We ran PBE on the neutral Mg vacancy (V_Mg) (site 3 of 4) in Mg4SeTe3 (P3m1) (-1% biaxial strain in the (0001) plane of the ordered structure, 32-atom supercell, referenced to the pure elements) (remark: doubtful: it includes the strain energy of another functional's geometry) and found that its formation energy E_f is 4.29 eV.
We ran PBE on the Ta2CS(11-20) surface (R-3m) (11.3 Å thick film) and found that its work function φ is 4.04 eV.
When K2CuAs (Cmcm) is calculated with PBE, the cell length a is 10.14 angstrom, the b lattice parameter is 7.626 angstrom and the lattice parameter c is 5.954 angstrom.
We ran PET-MAD-S 1.6+D3(BJ) (machine-learned potential) on the neutral N vacancy (V_N) (site 6 of 6) in indium aluminum nitride In2AlN3 (P3m1) (relative to the pure elements, supercell of 48 atoms) and found that its formation energy E_f is 3.25 eV.
When SnPbGeSi (Pmm2) is calculated with r2SCAN+SOC, the electronic density of states near the Fermi level (within about 0.4 eV) is 0.185 states/eV per atom.
When the PbGeCSi(11-20) surface (R3m) (7.6 Å thick film) is calculated with LDA, the work function φ is 4.41 eV.
When 3R-InSe is calculated with PBE+D3(BJ), the cell length a is 4.037 angstrom, the lattice parameter c is 24.91 angstrom, the density ρ is 5.492 g/cc, the ⟨d_NN⟩ is 2.661 angstrom and the avg. interlayer spacing is 8.302 angstrom. As measured, it has a = 4.015 Å (rhombohedral) and a density of 5.53 g/cm³ (rhombohedral).
We ran PBEsol on the (100) surface of Mn2As (P4/nmm) (7.1 Å film) and found that its work function φ is 4.16 eV.
When HfTeH2 (P4/mmm) is calculated with HSE06, the calculated VBM–CBM gap is 0.00 eV.
When the (0 0 1) facet of galena (PbS) (14.6 Å thick film) is calculated with r2SCAN (remark: doubtful: it includes the strain energy of another functional's geometry), the E_surf is 0.23 J/m^2.
We ran optB88-vdW on the chalcopyrite ZnSnSb2(1 1 0) surface (8.9 Å thick film) and found that its electron affinity is 4.47 eV.
We ran HSE06@PBE on the (0 0 1) facet of baddeleyite (ZrO2) (10.4 Å thick film) and found that its calculated VBM–CBM gap is 5.45 eV. Experimentally, bulk ZrO2 (P21/c) has a band gap of 5.5 eV.